Formula & Space group & System & Method & Remark & Result & experimental value \\
\hline
MgFeO$_4$ & Pnc2 & - & revTPSS & - & magnetization M 0.33 μB/atom & - \\
Ti$_2$Pt$_2$PbSi & P$\bar{4}$m2 & - & WC & - & calculated direct band gap 0.809 eV & - \\
ordered In$_{0.5}$Al$_{0.5}$Sb & R3m & - & DFT (r2SCAN) & - & density 4.960 g cm⁻³; ⟨d$_{NN}$⟩ 2.725 angstrom; cell parameter a 4.498 angstrom; lattice parameter c 44.16 angstrom; average nearest-neighbor distance at the 4-coordinate Al site 2.714 angstrom & - \\
TiSiC$_2$ & P3m1 & -3% uniaxial strain along [0001] & hybrid DFT (HSE06) & - & average strain perpendicular to the loading direction 0.769 % & - \\
Ti$_2$VMoC$_4$ & P2/m & - & r2SCAN-L & - & mean density of states in a window of roughly ±0.2 eV centred on E$_F$ 0.406 states/eV per atom & - \\
WSe$_3$ & Im$\bar{3}$ & -2% biaxial strain in the (001) plane & MACE-MPA-0 (machine-learned potential) & - & strain energy 6.777 meV per atom; direction-averaged in-plane stress σ$_{ip}$ (positive for tension) -2.813 GPa & - \\
LaTiPd2 & P4/mmm & - & hybrid DFT (HSE06) & - & calculated band gap 0.00 eV & - \\
ZrRhNiCu & Pmmm & +1.5% uniaxial strain along [001] & PET-OMAD-S (machine-learned potential) & - & strain energy 2.025 meV per atom; longitudinal stress in uniaxial tension (+) or compression (−) 3.118 GPa & - \\
MgAuZn2 & I4/mmm & - & DFT (LDA) & - & average volume per atom 14.9 Å³ per atom & - \\
LaCuO$_2$ & P6$_3$/mmc & -0.5% biaxial strain in the (0001) plane & PBEsol+D3(BJ) & - & average volume per atom 17.2 Å³ per atom & unstrained LaCuO2 (R-3m): volume 18.10 Å³/atom (diffraction) \\
ZnSiSb2 & I-42d & - & optB88-vdW & - & average volume per atom 28.3 Å³ per atom & - \\
BaTiPb2O6 & P4mm & - & PBEsol0 & without LO-TO splitting & highest Γ-point phonon frequency 828 cm^-1 & - \\